Calculated properties

TiSiC2 (P3m1) was studied in r2SCAN (remark: doubtful: it includes the strain energy of another functional's geometry), where its energy of formation equals -0.29 eV per atom.
Within PBEsol, ordered Al0.5Ga1.5O3 (Pm, no. 6) is found to have an energy of formation of -2.15 eV per atom.
Within PBEsol, Cu3Al (P63/mmc) is found to have an energy of formation of -0.20 eV per atom. Experiment gives Cu3Al (phase not stated) a formation enthalpy of -16.8 kcal/mol (298 K).
Within SCAN, cubic BaTiO3 (Pm-3m) is found to have an energy of formation of -3.44 eV per atom. Experimentally, BaTiO3 (P4mm) has a formation enthalpy of -1659.8 kJ/mol (298 K).
Within PBE, InCdLa6C2 (P4/mmm, no. 123) (remark: doubtful: it includes the strain energy of another functional's geometry) is found to have an energy of formation of -0.19 eV per atom.
Within vdW-DF-C09, AlAg6Sb (Pmm2, no. 25) (remark: doubtful: it includes the strain energy of another functional's geometry) is found to have an energy of formation of 0.00 eV per atom.
Within revTPSS, TeMoO6 (P21/m, no. 11) (remark: doubtful: it includes the strain energy of another functional's geometry) is found to have an energy of formation of -1.14 eV per atom.
ordered Sc0.25Ga0.25Al0.5N (Pm, no. 6) was studied in WC (remark: doubtful: it includes the strain energy of another functional's geometry), where its energy of formation equals -1.23 eV per atom.
Within PBE, Au2GeP2 (Cmcm, no. 63) is found to have an energy of formation of -0.03 eV per atom.
PtFe6Mn (Cmmm, no. 65) was studied in PW91 (remark: doubtful: it includes the strain energy of another functional's geometry), where its energy of formation equals -0.01 eV per atom.
Within PBE, PbGe3O8 (Cmmm, no. 65) is found to have an energy of formation of -1.31 eV per atom.
Al5YN6 (P-3m1, no. 164) was studied in PET-OMAD-S (machine-learned potential), where its energy of formation equals -1.31 eV per atom.
Ta3NbC4 (C2/m) was studied in PW91 (remark: doubtful: it includes the strain energy of another functional's geometry), where its energy of formation equals -0.67 eV per atom.
Within r2SCAN, AgInRbKCl6 (F-43m, no. 216) is found to have an energy of formation of -1.60 eV per atom.
L12 Cu3Au was studied in PBEsol, where its energy of formation equals -0.05 eV per atom. Experimentally, it has a formation enthalpy of -29 kJ/mol, or -0.074 eV/atom (320 K).
VSe (Cmcm, no. 63) was studied in PET-OMat-S (machine-learned potential) (remark: doubtful: it relaxed to a cell whose proportions differ from the given one's by over 8%), where its energy of formation equals -0.55 eV per atom.